According to rev-vdW-DF2, HfZrSiTa in Pm has a density of states within about 0.2 eV of the Fermi level of 0.900 states/eV per atom.

According to GGA-PBEsol, Cd5STe4 in R3m (+1.6% uniaxial strain along [11-20]) has a volume of 32.4 Å³ per atom.

At the BLYP level, ordered MgS0.5Se0.5 in P3m1 (under 6 GPa) shows a volume of 23.5 Å³ per atom.

According to PET-MAD-S 1.6+D3(BJ) (machine-learned potential), antifluorite magnesium germanide has a longitudinal speed of sound in a polycrystal of 6.178 km/s, a transverse speed of sound in a polycrystal of 3.882 km/s and an elastic Debye temperature of 460.5 K. Experimentally, it has a Debye temperature of 492 K (from elastic constants measured by sound velocities at 80-300 K).

At the PET-OMAD-S (machine-learned potential) level, Ru2CTe in Pmn21 ((001)-plane biaxial strain: +1.6%, cell clamped out of plane) shows an energy relative to the unstrained cell of 9.644 meV/atom and a mean in-plane stress, positive in tension of 6.103 GPa.

At the GGA-PBE level, zircon-type cerium vanadate ((100)-plane biaxial strain: +1.6%, cell clamped out of plane) (remark: doubtful) shows a density of states within about 0.4 eV of the Fermi level of 0.762 states/eV per atom and a spin polarisation near the Fermi level of 86.98 %.

At the GGA-PBE level, WMoGeSi3 in Amm2 (-1.5% strain applied along the [010] axis) shows an energy relative to the unstrained cell of 4.186 meV/atom and a uniaxial stress, positive in tension of -6.458 GPa.

At the PBE+D3(BJ) level, gallium arsenide in P63/mmc shows a volume of 19.0 Å³ per atom. In experiments on GaAs (F-43m), the volume is 22.59 Å³/atom (diffraction).

According to PET-OMat-S (machine-learned potential), YbMg2Sb2 in P-3m1 ((0001)-plane biaxial strain: +1.5%, cell clamped out of plane) (remark: doubtful: it relaxed to a cell whose proportions differ from the given one's by over 8%) has an energy relative to the unstrained cell of 4.505 meV/atom and a mean in-plane stress, positive in tension of 1.730 GPa.

At the PBE+D4 level, magnesium iodide in R-3m (biaxially strained by -0.8% in the (0001) plane) shows an energy relative to the unstrained cell of 0.840 meV/atom and a mean in-plane stress, positive in tension of -0.496 GPa.

According to PBE+D2, rutile FeF2 in P42/mnm (+2% biaxial strain in the (001) plane) has a largest spin moment on one atom of 3.334 μB. Measurements on unstrained FeF2 (P42/mnm) find an ordered moment of 4 μB (for Fe, 23 K).

According to PBE+D3(BJ), ordered TaTe1.5Se0.5 in P3m1 has a density of 9.422 g/cm³, a mean distance to the nearest neighbour of 2.725 Å, a lattice constant a of 3.586 Å, a lattice constant c of 13.04 Å and a mean distance from the Te site to its 3 nearest neighbours of 2.785 Å.

According to LAK, LuNi4Sn in F-43m has a density of states within about 0.2 eV of the Fermi level of 0.763 states/eV per atom.

At the HSE level, magnesium oxide shows a calculated band gap of 6.58 eV. Experimentally, MgO (Fm-3m) has a band gap of 7.8 eV (rock-salt, approximate).

According to r²SCAN, TaW6 in C2/m (remark: doubtful: the k-mesh, or the interpolation on it, may be too coarse) has a density of states within about 0.2 eV of the Fermi level of 0.366 states/eV per atom.

At the GGA-PBEsol level, Na2CdSe2 in Ibam shows an energy of formation of -0.85 eV per atom.

According to GGA-PBEsol, ordered ZnS0.5Se0.5 in P-4m2 (P-4m2 ordering, 33% unlike pairs) has a volume of 20.8 Å³ per atom.

According to PET-OMAD-S (machine-learned potential), TiAl3C3 in P63/mmc has an elastic constant C44 of 142.5 GPa, a Poisson's ratio (Hill average) of 0.212, a longitudinal speed of sound in a polycrystal of 9.730 km/s, a transverse speed of sound in a polycrystal of 5.882 km/s and an elastic Debye temperature of 873.7 K.

According to PBE+U, CaCdCr2O6 in Pmc21 has a lattice constant a of 7.571 Å, a lattice constant b of 5.357 Å and a lattice constant c of 5.388 Å.

At the GGA-PBEsol level, Cs4HfPbCl12 in R-3m (remark: doubtful) shows a hole mass (harmonic mean over directions) of 1.730 m_e.

According to GGA-PBE, BaSnO2 in P4mm has a density of 6.166 g/cm³, a mean distance to the nearest neighbour of 2.343 Å, a shortest distance from Sn to its first shell of neighbours of 2.242 Å and a longest distance from Sn to its first shell of neighbours of 2.242 Å.

According to r2SCAN+D3(BJ), Ta2TiMoS8 in Pmm2 (-0.5% biaxial strain in the (010) plane) has a density of states within about 0.4 eV of the Fermi level of 0.555 states/eV per atom, an energy relative to the unstrained cell of 0.888 meV/atom and a mean in-plane stress, positive in tension of -1.287 GPa.

According to SCAN, B2 RhMn has a density of states within about 0.2 eV of the Fermi level of 0.791 states/eV per atom, a spin polarisation near the Fermi level of 69.17 % and a largest spin moment on one atom of 3.634 μB. In the lab, RhMn (tetragonal CuAu (L1_0) type, P4/mmm) shows an ordered moment of 2.3 μB (for Mn, 77 K, neutron diffraction).

At the GGA-PBE level, ordered W0.25Mo0.75S2 in P-6m2 (remark: doubtful: it includes the strain energy of another functional's geometry) shows an energy of formation of -0.87 eV per atom.